DFT results

TaNb$_2$W$_3$C$_5$ (Cm), (010) plane strained biaxially by +1% / DFT-r2SCAN / maximum first-shell C–neighbour separation r$_{max}$: 2.295 angstrom / perpendicular strain ε$_⊥$ along the (010) normal: -0.681 %
ThSb$_2$ (P4/nmm) / DFT-r2SCAN / mean atomic volume: 30 Å³/atom; vs lab value: volume = 28.97 Å³/atom (diffraction)
Cr$_3$Te$_4$ (C2/m), (010) plane strained biaxially by -2% / DFT-PBE / maximum first-shell Te–neighbour separation r$_{max}$: 2.843 angstrom / perpendicular strain ε$_⊥$ along the (010) normal: 1.587 %
Pt4GeSi3 (Pmc21), -2% uniaxial strain along [010] / DFT-PBE / mean atomic volume: 16 Å³/atom
Sb2SSeTe (R3m) / PET-MAD-S 1.6+D3(BJ) (machine-learned potential) (remark: without LO-TO splitting) / highest Γ-point phonon frequency: 210 cm⁻¹
ordered Ge$_{2.5}$Si$_{0.5}$N$_4$ (I-4), (100) plane strained biaxially by -3% / DFT-PBEsol / lattice constant c: 6.514 angstrom / density: 5.565 g/cm3 / ⟨d$_{NN}$⟩: 1.796 angstrom / shortest Ge–neighbor distance in the first coordination shell: 1.820 angstrom / maximum first-shell Ge–neighbour separation r$_{max}$: 1.857 angstrom / perpendicular strain ε$_⊥$ along the (100) normal: 3.574 %
Ni8GeSi7 (Pm), +3% biaxial strain in the (100) plane / DFT-PBEsol / mean atomic volume: 12 Å³/atom
B1 ZrN, (001) plane strained biaxially by -1% / PET-MAD-S 1.6 (machine-learned potential) / strain energy: 4.059 meV/atom / avg. in-plane stress (+ = tension): -5.542 GPa
Sr$_3$AsBi (Pm-3m), under an applied pressure of 3 GPa / PET-OMat-S+D3(BJ) (machine-learned potential) / mean atomic volume: 36 Å³/atom
Mo$_2$RuIrO$_8$ (Cmmm) / SevenNet-0 (machine-learned potential) (remark: doubtful: it relaxed to a cell whose proportions differ from the given one's by over 8%) / mean atomic volume: 11 Å³/atom
antiperovskite AuCa₃N / DFT-PBEsol / B$_0$: 60 GPa
CdHg$_2$S$_3$ (P3m1) / DFT-PBEsol / mean atomic volume: 25 Å³/atom
LiBeAs (P4/nmm), uniaxial strain ∥ [100]: -1% / DFT (LDA) / wavenumber of the lowest-lying optical phonon at the Brillouin zone centre (negative if imaginary): 114.0 cm⁻¹
Cr2MoO9 (Cmmm), on the lattice of W2MoO9 / DFT-PBEsol / ⟨d$_{NN}$⟩: 1.868 angstrom / mean distance d$_{avg}$ of the 6 nearest atoms from the Cr site: 1.876 angstrom
In$_4$GaAsSb$_4$ (R-3m), under an applied pressure of 2 GPa / DFT-r2SCAN / change in cell volume: -3.060 %
TaW3N4 (Amm2), +2% biaxial strain in the (001) plane / PET-OMAD-S (machine-learned potential) / mean atomic volume: 10 Å³/atom
NbW3S8 (Pmm2) / PBE+D3(BJ) / mean atomic volume: 18 Å³/atom
GeSi4C5 (R3m) / DFT-PBE / density: 3.756 g/cm3 / ⟨d$_{NN}$⟩: 1.903 angstrom / unit-cell edge length a: 3.127 angstrom / lattice constant c: 38.38 angstrom / mean distance d$_{avg}$ of the 4 nearest atoms from the Ge site: 1.958 angstrom
SrAl$_2$TiO$_6$ (P4/mmm) / MACE-MPA-0 (machine-learned potential) / C44: 89.60 GPa / Poisson's ratio ν$_H$ in the Hill approximation: 0.261 / longitudinal acoustic velocity (polycrystalline average): 8.312 km/s / transverse wave speed c$_T$ in a polycrystalline solid: 4.724 km/s / Debye temperature from elastic constants: 722.6 K
MnFe$_2$Co (Immm) / PW91 / D(E) averaged from about 0.2 eV below to about 0.2 eV above E$_F$: 0.946 states/eV per atom / mean magnitude of the group velocity on the Fermi surface: 2.997 10⁵ m/s / spin polarisation in the vicinity of the Fermi level: 24.63 % / largest atomic spin magnetic moment: 2.123 μB
NbTi$_3$Si$_2$Ge$_2$ (Pmm2) / DFT-PBEsol / mean atomic volume: 15 Å³/atom
MoWO$_5$ (I4mm), under an applied pressure of 5 GPa / DFT-PBE / D(E) averaged from about 0.2 eV below to about 0.2 eV above E$_F$: 0.397 states/eV per atom
CdSn$_2$ZnO$_4$ (P4mm) / DFT (LDA) / electron band mass: 0.45 m₀
Gd$_2$Au$_2$GaP (P-6m2) / SevenNet-0 (machine-learned potential) / C44: 21.55 GPa
trigonal ordered AlTe$_{0.25}$Se$_{0.25}$S$_{0.5}$ (P3m1, No. 156) / r2SCAN+D3(BJ) / density: 3.178 g/cm3 / ⟨d$_{NN}$⟩: 2.435 angstrom / unit-cell edge length a: 3.738 angstrom / lattice constant c: 16.35 angstrom / mean distance d$_{avg}$ of the 4 nearest atoms from the Al site: 2.470 angstrom
wurtzite ZnTe / Stillinger-Weber (force field) / B$_0$: 51 GPa; vs lab value: ZnTe (zincblende, F-43m): bulk modulus = 51 GPa
MnRu2CoGe2 (P3m1) / SevenNet-l3i5 (machine-learned potential) / mean atomic volume: 13 Å³/atom
NiCo2Al2 (P3m1) / LAK / D(E) averaged from about 0.2 eV below to about 0.2 eV above E$_F$: 0.675 states/eV per atom / spin polarisation in the vicinity of the Fermi level: -40.68 % / largest atomic spin magnetic moment: 2.043 μB
Cs$_4$As$_3$Cl$_3$ (Cm), (001) plane strained biaxially by +1% / DFT-PBEsol / strain energy: 0.183 meV/atom / avg. in-plane stress (+ = tension): 0.116 GPa
CuSmBiO₄ (I4mm) / DFT-PBE / unit-cell edge length a: 3.934 angstrom / lattice constant c: 12.65 angstrom / density: 8.256 g/cm3 / ⟨d$_{NN}$⟩: 2.166 angstrom / shortest Cu–neighbor distance in the first coordination shell: 1.972 angstrom / maximum first-shell Cu–neighbour separation r$_{max}$: 1.972 angstrom
Si3C2Ge (Pmm2), -0.8% biaxial strain in the (010) plane / DFT-PBEsol (remark: doubtful: the k-mesh, or the interpolation on it, may be too coarse) / mean atomic volume: 13 Å³/atom
Cu3SbTe4 (Pm-3m) / PET-OMat-S (machine-learned potential) / wavenumber of the lowest-lying optical phonon at the Brillouin zone centre (negative if imaginary): 40.63 cm⁻¹